Y3Ni6Al2 (space group No. 229) by DFT-r2SCAN => D_calc 6.38 g cm⁻³, formation energy with respect to competing phases -14 meV/atom, E_coh per atom 4.84 eV per atom, total density of states (TDOS) at EF 0.55 per eV per atom
1T-HfS2 (space group P-3m1) by DFT-HSE06 => theoretical minimum direct energy gap 2.74 eV, theoretical fundamental gap including spin–orbit effects 1.74 eV; vs expt.: band gap = 2.0 eV (1T layered)
cubic double perovskite Ba2CaMoO6, (210) surface by DFT-r2SCAN => surface energy 1.0 J/m²
anti-Ruddlesden-Popper Ba4Sb2O (space group No. 139) by G0W0 with spin-orbit coupling => theoretical energy gap 1.4 eV